Formula  Space group  System  measured  Theory  Remark  Mean atomic volume [Å3/atom]
Li₂CuClBr₂  P3m1  -  -  PBE+D3(BJ)  -  18.2
sodium chloride  P6₃/mmc  -  NaCl (Fm-3m): volume 21.99 Å³/atom (293 K, diffraction)  PBE  doubtful  27.9
VTaC₂  R-3m  -  -  PBE  -  10.2
GeSi₃O₈  P3  biaxially strained by +1% in the (10-10) plane  -  rigid-ion Morse (force field)  -  17.9
TaGe  P6₃/mmc  -  -  PBE  -  22.2
TlAsGe2N4  I-4  -  -  PBEsol  -  13.8
Ti₃Pb  P6₃/mmc  biaxially strained by +3.6% in the (0001) plane  -  PBEsol  -  18.7
Cs₆CuZnCl₁₀  I-42m  -  -  PBEsol  -  33.1
HfZrC₂  R-3m  -  -  LDA  -  12.2
AlSb  F-43m  -  volume 28.86 Å³/atom (diffraction)  LAK  -  30.8
indium nitride  -  biaxially strained by +1% in the (0001) plane  unstrained InN (P63mc): volume 15.39 Å³/atom (diffraction)  PBE  -  16.2
Ba2TiSnO6  Pmm2  +0.5% biaxial strain in the (010) plane  -  PBEsol  -  13.5
Si₈C₅Ge₃  Pm  at 5 GPa  -  PBEsol  -  12.9
V2AgO4  I41/amd  no spin  -  PBE  -  11.5
TaNbRu₂  P4/mmm  -  -  LAK  -  16.6
YRu₃SnSi  P-6m2  biaxially strained by +3.6% in the (0001) plane  -  PBE  -  18.8